hexagonal cerium palladium arsenide CePdAs (space group P6_3/mmc) / PBEsol / net magnetization 0.33 μB per atom
VWO5 (space group I4mm), on the lattice of HfWO5 / PBEsol / net magnetization 0.13 μB per atom
β-Fe2PO5 (space group I4_1/amd), -0.8% uniaxial strain along [001] / PBEsol / net magnetization 0.00 μB per atom
full-Heusler MnNi2In, on the lattice of MnCu2In / PBE / net magnetization 1.10 μB per atom; vs measured: unstrained MnNi2In (Fm-3m): saturation moment per atom 1.028 μB (5 K, SQUID magnetometry)
MnNiGeO4 (space group Imma) / r²SCAN / net magnetization 0.00 μB per atom
monoclinic sodium manganese fluoride NaMnF4 (space group P2_1/c) / PBE+U / net magnetization 0.67 μB per atom
rhombohedral lithium yttrium cobalt oxide LiYCo6O8 (space group R3) / r²SCAN / net magnetization 0.00 μB per atom
monoclinic iron manganese oxide Fe4MnO8 (space group C2/m) / r²SCAN / net magnetization 0.23 μB per atom